{"compound": "monoclinic ordered Cd0.25Zn0.75O", "space_group": "P2_1", "method": "DSH", "calculated widest gap near the Fermi level [eV]": 2.978, "calculated gap between filled and empty levels [eV]": 2.978, "lab value": "Cd0.25Zn0.75O (alloy, P63mc): band gap = 2.46 eV (film, near-band-edge luminescence)"}
{"compound": "trigonal Na3InCl6", "space_group": "P-31c", "method": "DFT-PBEsol", "calculated widest gap near the Fermi level [eV]": 3.896, "calculated gap between filled and empty levels [eV]": 3.896}
{"compound": "hexagonal Bi2Ge3O9", "space_group": "P6_3/m", "system": "point defect In_Bi, 1 in every 4 substituted", "method": "vdW-DF3-opt1", "calculated widest gap near the Fermi level [eV]": 2.279, "calculated gap between filled and empty levels [eV]": 2.279}
{"compound": "cubic BeZn3Se4", "space_group": "P-43m", "system": "point defect Te_Se, 1 in every 16 substituted", "method": "HISS", "calculated widest gap near the Fermi level [eV]": 3.315, "calculated gap between filled and empty levels [eV]": 3.315}
{"compound": "monoclinic Ca2SnGeSe4", "space_group": "P2/m", "system": "neutral point defect V_Ge, 32-atom supercell", "method": "DFT-HSE06", "calculated widest gap near the Fermi level [eV]": 1.661, "calculated gap between filled and empty levels [eV]": 0.000}
{"compound": "rhombohedral Ba2LaTaO6", "space_group": "R-3", "method": "rVV10", "calculated widest gap near the Fermi level [eV]": 3.741, "calculated gap between filled and empty levels [eV]": 3.741}
{"compound": "orthorhombic Cu2GeS3", "space_group": "Cmc2_1", "method": "DFT-HSE06", "calculated widest gap near the Fermi level [eV]": 1.650, "calculated gap between filled and empty levels [eV]": 1.650, "lab value": "Cu2GeS3 (Cc): band gap = 1.59 eV (exciton photoluminescence)"}
{"compound": "body-centered tetragonal NbO2", "space_group": "I4_1/a", "system": "neutral point defect H_i, 48-atom supercell", "method": "DFT (LDA)", "calculated widest gap near the Fermi level [eV]": 0.258, "calculated gap between filled and empty levels [eV]": 0.000, "lab value": "undoped NbO2 (I41/a): band gap = 0.88 eV"}
{"compound": "tetragonal Ag2CdGeS4", "space_group": "I-42m", "system": "point defect Pb_Ag, 1 in every 8 substituted", "method": "DFT (LDA)", "calculated widest gap near the Fermi level [eV]": 0.475, "calculated gap between filled and empty levels [eV]": 0.000, "lab value": "undoped Ag2CdGeS4 (Pna21): band gap = 2.32 eV (UV/vis/NIR diffuse reflectance)"}
{"compound": "AuO", "space_group": "I41/a", "method": "GW (G₀W₀@r²SCAN)", "calculated widest gap near the Fermi level [eV]": 1.234, "calculated gap between filled and empty levels [eV]": 1.234}
{"compound": "triclinic In4Al3P2As5", "space_group": "P1", "method": "r²SCAN+D3(BJ)-ATM", "calculated widest gap near the Fermi level [eV]": 1.279, "calculated gap between filled and empty levels [eV]": 1.279}
{"compound": "tetragonal BaGeP2", "space_group": "I-42d", "method": "DFT-HSE06", "calculated widest gap near the Fermi level [eV]": 1.183, "calculated gap between filled and empty levels [eV]": 1.183}
{"compound": "SnS2", "space_group": "I41/amd", "system": "Fe substituting for Sn, 1 in 8", "method": "DD-r²SCANH", "remark": "doubtful", "calculated widest gap near the Fermi level [eV]": 1.593, "lab value": "undoped SnS2 (CdI2 type, P-3m1): band gap = 2.21 eV (indirect, optical absorption)"}
{"compound": "Rb2K2HgP2", "space_group": "R-3m", "system": "As substituting for P, 1 in 8", "method": "DFT-PBEsol", "calculated widest gap near the Fermi level [eV]": 0.791, "calculated gap between filled and empty levels [eV]": 0.791}
{"compound": "triclinic Hf2ZrS4Se2", "space_group": "P1", "system": "point defect Sc_Zr, 1 in every 4 substituted", "method": "BEEF-vdW", "remark": "doubtful: it relaxed to a cell whose proportions differ from the given one's by over 8%", "calculated widest gap near the Fermi level [eV]": 0.896, "calculated gap between filled and empty levels [eV]": 0.000}
{"compound": "trigonal Ba2MgF6", "space_group": "P-3m1", "system": "neutral point defect Li_i, 27-atom supercell", "method": "DFT-HSE06", "calculated widest gap near the Fermi level [eV]": 9.534, "calculated gap between filled and empty levels [eV]": 0.000}
{"compound": "monoclinic OsSbTe", "space_group": "P2_1/c", "system": "point defect Ru_Os, 1 in every 16 substituted", "method": "HISS", "calculated widest gap near the Fermi level [eV]": 1.790, "calculated gap between filled and empty levels [eV]": 1.790}
{"compound": "tetragonal InPO4", "space_group": "I4_1/amd", "system": "point defect Ge_In, 1 in every 6 substituted", "method": "DFT-HSE06", "remark": "doubtful", "calculated widest gap near the Fermi level [eV]": 1.196, "lab value": "undoped InPO4 (orthorhombic, Cmcm): band gap = 4.5 eV"}
{"compound": "hexagonal MoTe2", "system": "point defect Sc_Mo, 1 in every 8 substituted", "method": "TPSSh", "remark": "doubtful", "calculated widest gap near the Fermi level [eV]": 0.477, "calculated gap between filled and empty levels [eV]": 0.000, "lab value": "undoped MoTe2 (2H, P63/mmc): band gap = 1.0 eV"}
{"compound": "trigonal AgAlS2", "space_group": "P3m1", "method": "DFT-HSE06", "calculated widest gap near the Fermi level [eV]": 2.855, "calculated gap between filled and empty levels [eV]": 2.855, "lab value": "AgAlS2 (I-42d): band gap = 3.13 eV (single crystal, room-temperature gap)"}
{"compound": "Cs3Rb2AuBi2", "space_group": "R-3m", "system": "neutral Rb vacancy, 32-atom cell", "method": "HISS", "calculated widest gap near the Fermi level [eV]": 0.930, "net spin moment of the cell [μB]": 1, "largest spin moment on one atom [μB]": 0.067}
{"compound": "orthorhombic ordered Mg0.5Cd0.5Te", "space_group": "Pmm2", "system": "point defect Bi_Te (site 6 of 6), 8.33% Bi substitution", "method": "DFT-PBEsol", "remark": "doubtful", "calculated widest gap near the Fermi level [eV]": 0.892}
{"compound": "rhombohedral NiSnF6", "space_group": "R-3", "method": "r²SCAN+rVV10", "calculated widest gap near the Fermi level [eV]": 3.147, "calculated gap between filled and empty levels [eV]": 3.147}
{"compound": "cinnabar-type HgSe", "space_group": "P3221", "system": "S substituting for Se, 1 in 12", "method": "DD-PBE0", "calculated widest gap near the Fermi level [eV]": 1.403, "calculated gap between filled and empty levels [eV]": 1.403, "lab value": "undoped HgSe (F-43m): band gap = 0.0 eV (zero-gap material)"}